In3Ga3PSb5 (Pm)
functional: PET-MAD-S 1.6 (machine-learned potential)
formation enthalpy: -0.24 eV atom⁻¹

Li6UO6 (R-3m), +3% biaxial strain in the (0001) plane, other dimensions held
functional: HSE06
calculated bandgap energy: 4.04 eV

Sc4Mn4PbSi3 (I4mm), no spin
functional: optB88-vdW
remark: doubtful: it includes the strain energy of another functional's geometry
energy difference ΔE with respect to the ferromagnetically initialised state: 13.42 meV per Mn atom

LiNbO3-type lithium tantalate, +2% uniaxial strain along [1-100], other dimensions held
functional: HSE06
calculated direct gap E_g,dir: 5.235 eV
hole effective mass m_h* harmonically averaged over directions: 2.116 m_e
strain-induced change in total energy: 2.754 meV per atom
uniaxial normal stress (compression negative): 4.568 GPa
measured: unstrained LiTaO3 (R3c): smallest direct gap = 4.9 eV (298 K)

ordered SbGaS0.5Se2.5 (Cm)
functional: MS1
calculated bandgap energy: 0.18 eV

TaW3S4Se4 (Imm2), -2.4% biaxial strain in the (010) plane, other dimensions held
functional: HSE06+D3(BJ)
DOS within ~0.4 eV of E_F: 0.217 states/eV per atom
strain-induced change in total energy: 20.45 meV per atom
average in-plane stress (tensile positive): -7.622 GPa

C20H20F6O4PS12 (P-1), +1.5% uniaxial strain along [010], other dimensions held
functional: rVV10
calculated bandgap energy: 0.00 eV

LiTlTiF6 (P312), -1.5% biaxial strain in the (0001) plane
functional: r²SCAN
volume per atom: 15.4 Å³ per atom

L12 YPd3 (Pm-3m), on the lattice of NpPd3
functional: HSE06
DOS within ~0.4 eV of E_F: 0.258 states/eV per atom

YLu2Ag3 (P4/mmm)
functional: mBEEF
remark: doubtful: it includes the strain energy of another functional's geometry
formation enthalpy: -0.42 eV atom⁻¹

Nb2W3 (R-3m)
functional: PET-OMAD-S (machine-learned potential)
remark: without LO-TO splitting
highest Γ-point phonon frequency: 238 cm^-1

PtPdV6Si4 (Pm), -1% uniaxial strain along [010]
functional: r²SCAN
volume per atom: 13.4 Å³ per atom

Pt2Ni3IrAl6 (Amm2)
functional: SCAN
remark: doubtful: it includes the strain energy of another functional's geometry
formation enthalpy: -0.98 eV atom⁻¹

C6H3Cl2NO2 (P21/m), at 4 GPa
functional: r2SCAN+D3(BJ)
remark: doubtful: two programs disagree under rVV10
CBM effective mass: 1.88 m_e

Ru4Ni (Immm)
functional: LDA
DOS within ~0.2 eV of E_F: 0.991 states/eV per atom

Ti4ZrSiN2 (P-6m2)
functional: HSE06
DOS within ~0.2 eV of E_F: 0.491 states/eV per atom

La2NiAlO6 (R-3), no spin
functional: r²SCAN
DOS within ~0.4 eV of E_F: 0.353 states/eV per atom
E − E(FM start): 376.7 meV per Ni atom

ordered Ta0.25Nb0.75S1.25Te0.75 (P3m1)
functional: rev-vdW-DF2
DOS within ~0.4 eV of E_F: 0.719 states/eV per atom

WAs (Cmcm), +1.5% biaxial strain in the (001) plane
functional: HSE06
DOS within ~0.4 eV of E_F: 0.387 states/eV per atom
strain-induced change in total energy: 7.226 meV per atom
average in-plane stress (tensile positive): 4.733 GPa

TaZrC2 (C2/m)
functional: LDA
formation enthalpy: -0.89 eV atom⁻¹

BaAlBO3F2 (P63/m)
functional: PBEsol
volume per atom: 12.0 Å³ per atom
measured: volume = 12.12 Å³/atom (diffraction)

ordered Cs1.5Na0.5PdH2 (Amm2)
functional: r²SCAN
volume per atom: 25.1 Å³ per atom

BaBiF6 (R-3m), at 2 GPa
functional: PBEsol
volume per atom: 15.5 Å³ per atom

PbAg2GeO4 (I222)
functional: r²SCAN
length of lattice vector a: 5.946 Å
b-axis lattice constant: 6.036 Å
c-axis length: 6.615 Å
ρ: 7.827 g/cc
nearest-neighbor distance averaged over all atoms: 2.008 Å
shortest Ag–neighbor distance in the first coordination shell: 2.266 Å

SbGaSe2Te (R3m), at 8 GPa
functional: rev-vdW-DF2
volume per atom: 22.8 Å³ per atom

InSiO3 (P-31m), -1% uniaxial strain along [1-100]
functional: evGW0@r2SCAN
calculated direct gap E_g,dir: 4.616 eV

Cs2KRhCl6 (Fm-3m)
functional: r²SCAN
median optical transition energy: 9.230 eV

PtV2SnS8 (P2/m)
functional: rVV10
remark: without LO-TO splitting
highest Γ-point phonon frequency: 331 cm^-1

CsRbNaYCl6 (F-43m), -0.8% biaxial strain in the (001) plane
functional: PBEsol
remark: doubtful
hole effective mass m_h* harmonically averaged over directions: 1.687 m_e

Ni3AgIn4 (P4/mmm), P4/mmm order with 50% unlike pairs
functional: r²SCAN
DOS within ~0.4 eV of E_F: 0.391 states/eV per atom
configurational energy (Im-3m ordering taken as zero): -23.07 meV per atom

Ti2NbHfSi4 (Pmmm)
functional: MACE-MPA-0 (machine-learned potential)
remark: without LO-TO splitting
highest Γ-point phonon frequency: 372 cm^-1

GaBN2 (P-6m2), at 2 GPa
functional: HSE06+D3
relative change in volume ΔV/V_0: -8.101 %